First-principles data

crystal; space group; system; observed; functional; remark; result
CaCd2ZnO4; P1; -; -; DFT (PBEsol); doubtful: it includes the strain energy of another functional's geometry; relative energy vs. the Pm ordering with 46% heteroatomic pairs 2.687 meV atom⁻¹
NbBiCs4Cl12; R-3m; -; -; WC; -; computed Eg^dir 0.486 eV
Cu2SrAs2; P-3m1; biaxial ε∥ = -2.4%, (0001) plane; -; CHGNet 0.3.0 (machine-learned potential); -; volume 20.8 A^3/atom
Ti3Mn3InBi; Amm2; -; -; DFT (PBEsol); doubtful; formation energy 0.06 eV/atom
ZrSiS; P4/nmm; biaxial ε∥ = +2.4%, (001) plane; -; r2SCAN meta-GGA; -; minimum optical phonon frequency ω_min at the Γ point (imaginary modes negative) 122.9 cm⁻¹
BiSb3S6; -; sheet, +1.6% biaxial strain in its plane; -; PBE+D3(BJ); -; electron affinity (EA) 5.24 eV
AlGa2In3Sb6; C222; -; -; PET-OMAD-S (machine-learned potential); -; formation energy -0.09 eV/atom
zabuyelite (Li2CO3); C2/c; -2.25% biaxial strain in the (100) plane; unstrained Li2CO3 (C2/c): optical gap = 7.5 eV (roughly, between 7.1 and 7.6 eV by the onset's assumed shape, at 295 K, by reflection electron energy loss spectroscopy); HSE06@PBE; -; computed Eg^dir 7.387 eV
Al4P3As; Amm2; -; -; r2SCAN+D4; -; "minimum optical phonon frequency ω_min at the Γ point (imaginary modes negative) 91.80 cm⁻¹; average ε∞ 7.521; direction-averaged n(0) 2.742"
Ga3PAs2; P63mc; biaxial ε∥ = +1.6%, (10-10) plane; -; LAK; -; electron effective mass m* 0.32 m₀
SbAlP2; R3m; -; -; PET-MAD-S 1.6 (machine-learned potential); -; volume 26.7 A^3/atom
SnSeTe; -; sheet, on the lattice of MoSeTe; -; DFT-LDA; -; minimum optical phonon frequency ω_min at the Γ point (imaginary modes negative) 34.66 cm⁻¹